First-principles data

## Sb2O5 [C2/c, no. 15]
PET-OMATPES (a learned potential that was trained on r²SCAN), at its own relaxed structure and not DFT's results
volume: 11.5 Å³ per atom
experiment: volume 11.37 Å³/atom (diffraction)

## C15 ScAl2 [Fd-3m, no. 227]
optB86b-vdW results
volume: 17.9 Å³ per atom

## full-Heusler Ru2TiSi
rev-vdW-DF2 results
volume: 13.3 Å³ per atom

## C15 LuFe2
MS2 results
volume: 14.6 Å³ per atom

## diamond-cubic Ge [Fd-3m]
revTPSS results
volume: 22.9 Å³ per atom
experiment: volume 22.63 Å³/atom (diffraction)

## cubic Cs2KMnF6
HSEsol results
volume: 18.0 Å³ per atom

## Mg2GeSe4 [Pnma]
RPBE results
volume: 25.6 Å³ per atom

## TaCl5 [C2/m]
BEEF-vdW results
volume: 30.3 Å³ per atom
experiment: volume 26.38 Å³/atom (193 K, diffraction)